Mn2Ag2AlS6 (C2/m) by MACE-MPA-0 (machine-learned potential) => V/N 21.0 Å3/atom
TaW2Re4 (I4mm, #107) by DFT-PBEsol => V/N 15.4 Å3/atom
Ba4Sr2N3H3 (C2/m, #12) by DFT-HSE06 => V/N 21.8 Å3/atom
SnGe3 (Imm2, #44) by DFT-PBEsol => V/N 25.6 Å3/atom
Ag4Cd2SnGeS8 (Pm, #6) by DFT-r2SCAN => V/N 23.8 Å3/atom
Pb4SnSe2Te3 (C2/m, #12) by DFT-PBEsol (remark: doubtful: it relaxed to a cell whose proportions differ from the given one's by over 8%) => V/N 30.9 Å3/atom
germanium(IV) sulfide (GeS2) (Fdd2, #43) by DFT-r2SCAN => V/N 27.8 Å3/atom; vs experiment: volume = 24.82 Å³/atom (diffraction)
LaIrPdGa2 (P4/nmm, #129) by DFT-PBEsol => V/N 18.8 Å3/atom
Sc4CP2 (Pbam, #55) by r²SCAN+D3(BJ) => V/N 17.6 Å3/atom
ZrRu3C (R-3m, #166) by DFT-PBEsol => V/N 13.3 Å3/atom
Sc5CoAg4 (P4/mmm, #123) by MACE-MPA-0 (machine-learned potential) => V/N 19.3 Å3/atom
Cu2ZnI4 (I-42m, #121) by DFT-PBEsol => V/N 29.8 Å3/atom
Co2Pt4Ni3 (C2/m) by DFT-PBEsol => V/N 12.6 Å3/atom
TiV3Ru8Ni4 (I4/mmm, #139) by DFT-PBEsol => V/N 12.5 Å3/atom
TlHF2 (I4/mcm, #140) by DFT-r2SCAN => V/N 15.3 Å3/atom
sulphur (S) (C2/c, #15) by r²SCAN+D3(BJ) => V/N 24.5 Å3/atom; vs experiment: volume = 24.55 Å³/atom (163 K, diffraction)